* In2GaScAs4 [#156]: MACE-MPA-0+D3(BJ) (machine-learned potential) polycrystalline shear modulus in the Voigt-Reuss-Hill approximation 15.01 GPa, Hill-averaged Young's modulus 41.40 GPa, elastic tensor component C11 79.36 GPa, elastic tensor component C12 46.95 GPa, elastic tensor component C13 37.87 GPa, elastic tensor component C33 113.5 GPa
* InAlN2 [#160], at 1 GPa: HSE06@PBE computed minimum direct energy gap 1.923 eV; vs experiment: Al0.5In0.5N (alloy, wurtzite, P63mc): optical gap 2.56 eV (film, sputtered on sapphire, degenerate n-type 10^20-10^21 cm-3, Burstein-Moss shifted)
* WMoS3Se, isolated sheet, +1.6% uniaxial strain in its plane, at right angles to a shortest lattice vector, other dimensions held: GLLB-SC computed electronic band gap 2.05 eV
* Ag3Cu3Sn2 [Pm], +1.5% uniaxial strain along [010]: RPBE mean atomic volume 18.1 A^3/atom
* Cu4ScGa3O8 [#164]: SevenNet-l3i5 (machine-learned potential) lowest zone-centre optic mode frequency (negative when imaginary) 30.71 cm^-1
* NbAg [P4/mmm], +3% biaxial strain in the (001) plane, other dimensions held: PBEsol electronic DOS in a window of about ±0.2 eV centered on the Fermi energy 1.041 states/eV per atom, Fermi velocity averaged over the Fermi surface 5.015 10⁵ m/s, strain energy per atom 30.77 meV/atom, average in-plane stress (tensile positive) 9.217 GPa
* Cs2TlBiF6 [Fm-3m]: PET-OMat-S (machine-learned potential) mean atomic volume 24.6 A^3/atom; vs experiment: volume 23.01 Å³/atom (diffraction)
* Pd4GeSi [C2/m]: PBEsol mean bond length between the Pd site and its 10 nearest neighbours 2.709 angstrom